First-principles data

Calculations on monoclinic Hg5S2Se2Te (space group C2/m, #12) with rev-vdW-DF2 yield a density of states within about 0.2 eV of the Fermi level of 0.365 states/eV per atom. With DFT-HSE06, we obtain for tetragonal V2MoAl (space group P4_2/mmc, #131) (uniaxial strain ∥ [110]: -1.5%) a density of states within about 0.2 eV of the Fermi level of 0.739 states/eV per atom. With DFT (LDA), we obtain for hexagonal NaSnSb (space group P6_3mc, #186) (at the lattice parameters of NaGeSb) a density of states within about 0.2 eV of the Fermi level of 0.101 states/eV per atom. With vdW-DF-cx, we obtain for orthorhombic NaHCl2 (space group Pnnm, #58) (uniaxial strain ∥ [010]: +3%) (remark: doubtful) a hole mass (harmonic mean over directions) of 1.924 m_e. With MS2, we obtain for trigonal Cs2LiCrH6 (space group P-3m1, #164) a formation energy of -0.36 eV per atom. Calculations on beta-iron monoboride (space group Pnma, #62) with PBEsol+SOC yield a density of states within about 0.4 eV of the Fermi level of 0.809 states/eV per atom, a largest spin moment on one atom of 1.180 μB and a largest orbital moment on one atom, in size of 0.025 μB. In the lab, it shows an ordered moment of 1.1 μB (for Fe, 4 K, magnetisation). With PET-MAD-S 1.6 (machine-learned potential), we obtain for TaAsP (space group P2/c) a lowest optical phonon at the zone centre (negative if imaginary) of 100.2 cm⁻¹. With MS1, we obtain for trigonal InAl5As3Sb3 (space group P3m1, #156) a mean electron effective mass of 0.11 electron masses. With DFT-PBEsol, we obtain for triclinic MgGa2SSe3 (space group P1, #1) (uniaxial strain ∥ [001]: +2%) a calculated band gap of 1.92 eV. Calculations on triclinic Sc2Si4O11 (space group P-1, #2) with GW (G0W0 from HSE06) yield a calculated band gap of 7.70 eV. With DFT-PBEsol, we obtain for BaMnSb2 (space group P4/nmm) a net magnetic moment of 0.00 μB per atom. Calculations on tetragonal ScAsS (space group P4/nmm, #129) with DFT-r2SCAN yield a calculated band gap of 0.00 eV. Calculations on orthorhombic ordered MgP0.5As1.5 (space group Cmc2_1, #36) with DFT-PBEsol (remark: doubtful) yield a mean electronic relative permittivity of 12.51 and a long-wavelength refractive index (mean over directions) of 3.537. With DFT-r2SCAN, we obtain for tetragonal Hf2Ir2Zn (space group P4/mbm, #127) a volume of 17.9 Å³ per atom. With DFT-PBEsol, we obtain for trigonal Cd4HgZnSe6 (space group P3m1, #156) a bulk modulus of 54 GPa. Calculations on Ca2B2SiO7 (space group P-421m) (-2% uniaxial strain along [100]) with G0W0+BSE yield a refractive index at 589 nm with excitons of 1.760. Calculations on Ca2MnI6 (space group P-31m) with rev-vdW-DF2 yield a formation energy of -1.52 eV per atom. With TM, we obtain for monoclinic Pd2GeS6 (space group C2/m, #12) a hole mass (harmonic mean over directions) of 1.131 m_e and a median energy of the optical transitions of 2.476 eV. Calculations on cubic potassium tantalate with DFT (LDA) yield a calculated band gap of 2.17 eV. In the lab, it shows a band gap of 3.6 eV (n-type). Calculations on MgPb4S5 (space group R-3m) (-1.5% uniaxial strain along [11-20]) with DFT-r2SCAN yield an energy relative to the unstrained cell of 1.152 meV/atom and a uniaxial stress, positive in tension of -0.966 GPa. With SevenNet-l3i5 (machine-learned potential), we obtain for tetragonal FeSbO4 (iron antimonate) (space group I4_1/a, #88) (external pressure of 6 GPa) a volume of 10.5 Å³ per atom. Calculations on α-aluminum fluoride (space group R-3c, #167) with DFT-PBEsol yield a static dielectric constant of 4.8. Experimentally, it has a static permittivity of 6. With DFT-HSE06, we obtain for orthorhombic LiO2 (lithium superoxide) (space group Pnnm, #58) a volume of 8.5 Å³ per atom. In experiments on it, the volume is 9.61 Å³/atom (diffraction). With DFT-r2SCAN, we obtain for Fe5Ni6Ge (space group C2/m) a net magnetic moment of 1.51 μB per atom. With DFT-r2SCAN, we obtain for ZrFePb2O6 (space group Fm-3m) a density of 8.684 g/cm³, a mean distance to the nearest neighbour of 2.098 Å, a lattice constant a of 7.952 Å and a mean distance from the Zr site to its 6 nearest neighbours of 2.079 Å. Calculations on C6Cl6 (space group P21/c) (+0.5% biaxial strain in the (100) plane) with rVV10 yield a volume of 18.0 Å³ per atom. Calculations on tetragonal AuBiOSe (space group P4/nmm, #129) with DFT-PBEsol yield a formation energy of -0.58 eV per atom. With DFT-PBEsol, we obtain for orthorhombic Mn2Fe2Pt3 (space group Imm2, #44) (remark: doubtful) a density of 14.85 g/cm³, a mean distance to the nearest neighbour of 2.482 Å, a lattice constant a of 2.647 Å, a lattice constant b of 3.588 Å, a lattice constant c of 19.00 Å and a mean distance from the Pt site to its 14 nearest neighbours of 2.846 Å. Calculations on tetragonal MgVCo4Ga2 (space group P4/mmm, #123) with DFT-PBEsol yield a formation energy of -0.28 eV per atom. Calculations on cubic Fe2CoSn (space group F-43m, #216) with DFT-PBEsol yield a lattice constant a of 5.893 Å, a density of 9.388 g/cm³ and a mean distance to the nearest neighbour of 2.552 Å. Calculations on γ-nickel orthosilicate (uniaxial strain ∥ [111]: -1%) with DFT-r2SCAN yield a mean electron effective mass of 1.54 electron masses. With MS2, we obtain for orthorhombic ordered MgS0.2Se0.8 (space group Immm, #71) (remark: doubtful) a mean electron effective mass of 0.30 electron masses.